Computed values

monoclinic F5LaSr in C2/c by r2SCAN+SOC → average volume per atom 15 A^3/atom
orthorhombic PtV5 in Cmmm by DFT-PBEsol → average volume per atom 13 A^3/atom
rhombohedral ordered GeSe0.5Te0.5 in R-3m by DFT-PBEsol → average volume per atom 24 A^3/atom
rhombohedral As2SSe2 in R-3m, +1.5% biaxial strain parallel to (0001) by CHGNet 0.3.0+D3(BJ) (machine-learned potential) → average volume per atom 22 A^3/atom
tetragonal AuCaSiZn2 in I4mm by DFT (r2SCAN) → average volume per atom 19 A^3/atom
tetragonal ordered Fe2Sb0.25As0.75 in I4mm by DFT-PBEsol → average volume per atom 13 A^3/atom
hexagonal AgBiCa in P6_3mc by GAM (remark: doubtful: it relaxed to a cell whose proportions differ from the given one's by over 8%) → average volume per atom 29 A^3/atom
orthorhombic Co2O3Sr in Cmmm by DFT (r2SCAN) → average volume per atom 13 A^3/atom
tetragonal Au4CuNi in P4/mmm by DFT (r2SCAN) → average volume per atom 15 A^3/atom
Ti3NiPd2Ge3 in Amm2 by r2SCAN+SOC → average volume per atom 15 A^3/atom
hexagonal InRbS4Y2 in P-6m2, -1% biaxial strain parallel to (11-20) by optB88-vdW → average volume per atom 26 A^3/atom
PtNi2Ge3 in P4/mmm by r2SCAN+rVV10 → average volume per atom 14 A^3/atom
orthorhombic ordered Ga0.5Al0.5BAs2 in Amm2 by HISS+SOC → average volume per atom 18 A^3/atom
triclinic KS2SeSn in P1 by DFT (LDA) → average volume per atom 27 A^3/atom
rhombohedral O12WY6 in R-3, +1.5% biaxial strain parallel to (11-20) by DFT (r2SCAN) → average volume per atom 14 A^3/atom [measured: unstrained O12WY6 (R-3): volume 13.45 Å³/atom (diffraction)]
Mo2WAl9 in Fmmm by rev-vdW-DF2 → average volume per atom 15 A^3/atom
HfZr2SiO8 in I-42m, at 20 GPa by MACE-MPA-0 (machine-learned potential) → average volume per atom 10 A^3/atom
hexagonal Ag2Al in P-62m by DFT (r2SCAN) → average volume per atom 16 A^3/atom
rhombohedral F6IrPb in R-3 by hybrid DFT (HSE06) → average volume per atom 18 A^3/atom
hexagonal CaLaMg6 in P-6m2 by PET-OMat-S (machine-learned potential) → average volume per atom 27 A^3/atom
tetragonal ordered Sc2Si0.5Ge0.5S in I-4m2 by rev-vdW-DF2 → average volume per atom 19 A^3/atom
Ta3In in P4/mmm by PET-MAD-S 1.6 (machine-learned potential) → average volume per atom 19 A^3/atom
rhombohedral PdYZn4 in R3m by hybrid DFT (HSE06) → average volume per atom 17 A^3/atom
tetragonal ordered In0.5Ga0.5As0.5P0.5 in P-4m2, under uniaxial strain of -0.75% in the [001] direction by r2SCAN+D3(BJ)-ATM → average volume per atom 24 A^3/atom
orthorhombic BaCdCu2O4 in Cmmm by DFT (r2SCAN) → average volume per atom 16 A^3/atom
rhombohedral IrRbS2 in R-3m by vdW-DF3-opt1 → average volume per atom 21 A^3/atom
trigonal Co2Ge2Si in P-3m1 by BLYP → average volume per atom 14 A^3/atom
monoclinic Be2MgS2Se in Cc, under uniaxial strain of -2.4% in the [001] direction by DFT-PBEsol → average volume per atom 17 A^3/atom
SrMg2Sn2 in I4/mmm, -1.2% uniaxial strain along [110] by rev-vdW-DF2 → average volume per atom 28 A^3/atom
monoclinic Br2I4NaRb2Rh in C2/m, at p = 2 GPa by PET-OMat-S (machine-learned potential) → average volume per atom 34 A^3/atom
hexagonal Hf5S6Ti in P-62m, -1% biaxial strain parallel to (0001) by r2SCAN+SOC → average volume per atom 17 A^3/atom
rhombohedral phosphorus in R-3m, at p = 6 GPa by PET-OMat-S+D3(BJ) (machine-learned potential) → average volume per atom 17 A^3/atom [measured: P (Cmce) at ambient pressure: volume 19.03 Å³/atom (293 K, diffraction)]